* Pt2GeSi(100) in Pmn21, slab thickness = 3.6 Å: DFT-PBEsol average nearest-neighbor distance 2.436 Å, film thickness measured between the outermost atomic centers 2.970 Å, closest atom–atom distance 2.399 Å
* hafnium nitride(10-10) in P63/mmc, slab thickness = 5.4 Å: DFT-PBE (remark: doubtful) electron work function 3.8 eV; vs observed: HfN (Fm-3m): work function = 3.7 eV
* indium carbide InC in P63/mmc: revPBE+D3(BJ) (remark: doubtful: it includes the strain energy of another functional's geometry) enthalpy of formation 1.4 eV/atom
* lutetium(0001) in P63/mmc, slab thickness = 8.0 Å: CHGNet 0.3.0 (machine-learned potential) surface energy per unit area 0.7 J/m²
* gold dioxide(001) in I41/amd, slab thickness = 4.7 Å: DFT-r2SCAN (remark: doubtful: it includes the strain energy of another functional's geometry) surface energy per unit area 1.6 J/m²
* Tm4CdHgS8 in F-43m: DFT (LDA) (remark: doubtful) D(E) averaged from about 0.4 eV below to about 0.4 eV above EF 2.089 states/eV per atom, spin polarisation of the electronic states near the Fermi level -90.62 %
* RhPd2 in P-3m1: DFT-r2SCAN D(E) averaged from about 0.2 eV below to about 0.2 eV above EF 1.879 states/eV per atom, average vF 2.943 10⁵ m/s
* ruthenium disulfide in Pnnm: PET-OMAD-S (machine-learned potential) enthalpy of formation -0.7 eV/atom; vs observed: RuS2 (Pa-3): formation enthalpy = -201 kJ/mol
* Mg4S3Te(11-20) in P3m1, slab thickness = 10.4 Å: PET-OMat-S (machine-learned potential) surface energy per unit area 0.4 J/m²
* Zn2InAlGa2O8 in Cm: DFT-PBE mean Al–neighbor distance (5 nearest neighbors) 1.875 Å, mean Ga–neighbor distance (5 nearest neighbors) 2.013 Å
* ZrNiGe2 in Pmn21, (100) surface, 7.8 Å film: DFT-r2SCAN (remark: doubtful: it includes the strain energy of another functional's geometry) surface energy per unit area 1.3 J/m²
* Y3BiO4SeS in Amm2: DFT-PBEsol (remark: doubtful: the cell and its end members may not have kept one structure) E_mix (ref. Y3BiO4Se2 and Y3BiO4S2, both Amm2) 2.814 meV/atom
* AgBiS in Pnma, (010) surface, 4.4 Å film: vdW-DF conduction band minimum below the vacuum level 4.6 eV
* yttrium indium nitride YInN2 in P-3m1: DFT-r2SCAN lattice parameter a 3.398 Å, c 16.40 Å
* K2O6BrCl in R3m, I substituting for Cl, 1 in 4: HSE06@PBE calculated largest energy gap near the Fermi level 4.978 eV, calculated highest occupied to lowest unoccupied eigenvalue gap 4.978 eV
* wurtzite ZnTe in P63mc, (10-10) surface, 15.1 Å film: DFT-PBE conduction band minimum below the vacuum level 3.7 eV; vs observed: ZnTe (F-43m): electron affinity = 3.53 eV
* cubic strontium titanate, neutral lithium at an interstitial site, 40-site supercell, all Δμ = 0 relative to the elemental phases: DFT-PBEsol (remark: doubtful) formation energy E_f 0.8 eV
* PtFe intermetallic in R-3m, (10-10) surface, slab thickness = 5.5 Å: DFT-PBE net magnetic moment μ 1.7 μB/atom
* In3PAsSb in Imm2, (100) surface, 4.3 Å film: PET-OMAD-S (machine-learned potential) surface energy per unit area 0.4 J/m²
* reidite (zirconium silicate) in I41/a: DFT-PBEsol orientationally averaged electronic relative permittivity εr,∞ 4.591, zero-frequency electronic refractive index (directional average) 2.143, refractive index difference ne − no -0.012; vs observed: ZrSiO4 (phase not stated): electronic permittivity = 3.8 (from refractive index squared); ZrSiO4 (zircon, I41/amd): refractive index = 1.95 (average value), size of the birefringence = 0.059 (at 589 nm)
* strontium calcium fluoride SrCa2F6 in P-3m1, (10-10) surface, slab thickness = 10.2 Å: DFT-PBEsol conduction band minimum below the vacuum level 1.3 eV
* WSSe in Pm, neutral vacancy on the sulfur sublattice (site 2 of 4), supercell of 24 atoms: B3LYP calculated largest energy gap near the Fermi level 1.568 eV, calculated highest occupied to lowest unoccupied eigenvalue gap 1.568 eV; vs observed: WSSe (P3m1): optical gap = 1.9 eV (film, 1 layer, 0 K, photoluminescence)
* scandium indium nitride ScInN2 in P4/mmm: DFT (LDA) mean atomic volume 12 Å³/atom
* InSbSe2Te, tin atom occupying an antimony lattice site in a sheet, x_Sn = 14.3%: DFT-PBEsol (remark: doubtful) electron work function 5.1 eV
* lanthanum tantalate(010) in P2/c, slab thickness = 5.7 Å: DFT-PBEsol surface energy per unit area 0.6 J/m²
* YHf2Zr intermetallic in P-6m2: DFT-PBEsol D(E) averaged from about 0.4 eV below to about 0.4 eV above EF 0.969 states/eV per atom
* ferrous chloride in R-3m, two-dimensional structure, 1L nanosheet: DFT-PBE D(E) averaged from about 0.2 eV below to about 0.2 eV above EF 0.846 states/eV per atom, spin polarisation of the electronic states near the Fermi level -100 %, largest single-site spin moment (m_max) 3.410 μB
* magnesium tantalate(100) in P42/mnm, slab thickness = 4.7 Å: DFT-PBEsol surface energy per unit area 1.2 J/m²
* Cd2PI in R3m: PET-MAD-S 1.6 (machine-learned potential) enthalpy of formation -0.4 eV/atom
* tungsten mononitride in P63mc: DFT-PBE D(E) averaged from about 0.4 eV below to about 0.4 eV above EF 0.653 states/eV per atom
* sinoite (disilicon dinitride oxide), neutral vacancy on the oxygen sublattice, 30-site supercell, all Δμ = 0 relative to the elemental phases: MACE-MPA-0 (machine-learned potential) formation energy E_f 6.1 eV
* Hf2ZrSe6 in C2/m, sheet, 1 layer: HSE06@PBE calculated band-gap energy 1.2 eV